| compound | symmetry | case | method | remark | result | measured |
|---|---|---|---|---|---|---|
| beta-Si3N4 | - | V_N^0 center (site 2 of 2), 28-atom simulation cell | PBE | - | calculated widest gap near the Fermi level 2.244 eV; calculated gap between filled and empty levels 0.000 eV | undoped Si3N4 (amorphous): band gap = 5.0 eV (approximate value) |
| 4H-SiC | P63mc | neutral C vacancy (site 1 of 2), 32-atom cell | PBEsol | - | calculated widest gap near the Fermi level 0.800 eV; calculated gap between filled and empty levels 0.035 eV | undoped SiC (4H, P63mc): band gap = 3.2 eV (300 K) |
| Rb2Sn2O3 | R-3m, No. 166 | Na_Rb center (site 1 of 2), 1/8 substitution | HSE06 | - | calculated widest gap near the Fermi level 2.426 eV; calculated gap between filled and empty levels 2.426 eV | - |
| InGaAlAs3 | Pmm2 | - | LDA | - | calculated widest gap near the Fermi level 0.529 eV; calculated gap between filled and empty levels 0.529 eV | - |
| AlInGaPSb2 | P21, No. 4 | - | B3LYP | - | calculated widest gap near the Fermi level 1.210 eV; calculated gap between filled and empty levels 1.210 eV | - |
| Ca4Al6O13 | I-43m | - | vdW-DF | - | calculated widest gap near the Fermi level 4.111 eV; calculated gap between filled and empty levels 4.111 eV | - |
| 4H-ZnS | P63mc, No. 186 | V_S^0 center (site 2 of 2), 32-atom simulation cell | HSE06@PBE | - | calculated widest gap near the Fermi level 2.208 eV; calculated gap between filled and empty levels 2.208 eV | undoped ZnS (4H, P63mc): band gap = 3.85 eV |
| CuCrO2 | C2/m, No. 12 | Cr_Cu^0 center, 32-atom simulation cell | LAK | - | calculated widest gap near the Fermi level 1.095 eV; calculated gap between filled and empty levels 1.095 eV | undoped CuCrO2 (R-3m): band gap = 3.2 eV |
| HgZn3S4 | P-4m2, No. 115 | biaxially strained by +1.2% in the ordered crystal's own (001) plane | HSE06+D3(BJ) | - | calculated widest gap near the Fermi level 2.303 eV; calculated gap between filled and empty levels 2.303 eV | - |
| Na2CuF4 | P21/c, No. 14 | O_i^0 center, 28-atom simulation cell | PBEsol | - | calculated widest gap near the Fermi level 2.943 eV; calculated gap between filled and empty levels 0.000 eV | - |
| WMoSe2Te2 | P3m1, No. 156 | - | SCAN | - | calculated widest gap near the Fermi level 0.545 eV; calculated gap between filled and empty levels 0.545 eV | - |
| HfNBr | - | Se_Br center in a sheet, 1/8 substitution | PBEsol | doubtful | calculated widest gap near the Fermi level 1.576 eV | - |
| vacancy-ordered double perovskite Cs2HfCl6 | - | Se_Cl center, 1/24 substitution | HSE06 | doubtful: the cells may be in different spin or electronic states, so their differences needn't come from the stated change | calculated widest gap near the Fermi level 2.478 eV; calculated gap between filled and empty levels 1.475 eV | undoped Cs2HfCl6 (Fm-3m): optical gap = 5.6 eV (powder, photoluminescence excitation maximum of the intrinsic 375 nm emission) |
| WMoS4 | P-6m2, No. 187 | - | HSE06 | - | calculated widest gap near the Fermi level 1.398 eV; calculated gap between filled and empty levels 1.398 eV | WMoS4 (alloy, P63/mmc): band gap = 1.4 eV (photoluminescence at ambient conditions) |
| Li4SrSe2I2 | P4/mmm, No. 123 | V_Se^0 center, 36-atom simulation cell | PBE | - | calculated widest gap near the Fermi level 1.508 eV; calculated gap between filled and empty levels 0.275 eV | - |
| HfSnSSe3 | P3m1, No. 156 | S_Hf^0 center, 24-atom simulation cell | PBE0 | - | calculated widest gap near the Fermi level 1.929 eV; calculated gap between filled and empty levels 1.929 eV | - |